## hexagonal RbGeBi (P6<sub>3</sub>mc)
GAM results
volume: 40 Å^3/atom

## tetragonal CuAsN<sub>2</sub> (I-42d)
DFT-PBEsol results
volume: 11 Å^3/atom

## lonsdaleite Si
SCC-DFTB (tight binding) results
volume: 20 Å^3/atom
measured: Si (Fd-3m): volume 20.02 Å³/atom (diffraction)

## PbS (I4/mmm)
r2SCAN+rVV10 results
volume: 26 Å^3/atom
measured: PbS (Fm-3m): volume 26.15 Å³/atom (diffraction)

## Cd4SnSTe4 (R-3m)
PET-OMAD-S (machine-learned potential) results
volume: 26 Å^3/atom

## monoclinic Cu<sub>5</sub>Mn<sub>3</sub> (P2/m)
DFT-r2SCAN results
volume: 13 Å^3/atom

## Cr2N (P42/mnm)
DFT-PBEsol results
volume: 10 Å^3/atom
measured: Cr2N (P-31m): volume 9.97 Å³/atom (diffraction)

## Li2LaYS4 (I-4m2)
DFT-r2SCAN results
volume: 22 Å^3/atom

## orthorhombic TaGa<sub>2</sub>SbO<sub>8</sub> (Cmmm), P = 12 GPa
DFT-r2SCAN results
volume: 10 Å^3/atom

## orthorhombic Pt<sub>5</sub>Rh (Cmmm)
PET-OMat-S (machine-learned potential) results
volume: 15 Å^3/atom

## NbWCo10 (P312), at 4.5 GPa
SevenNet-0 (machine-learned potential) results
volume: 11 Å^3/atom

## SrCaAu2Ga2 (P-3m1)
DFT-r2SCAN results
volume: 23 Å^3/atom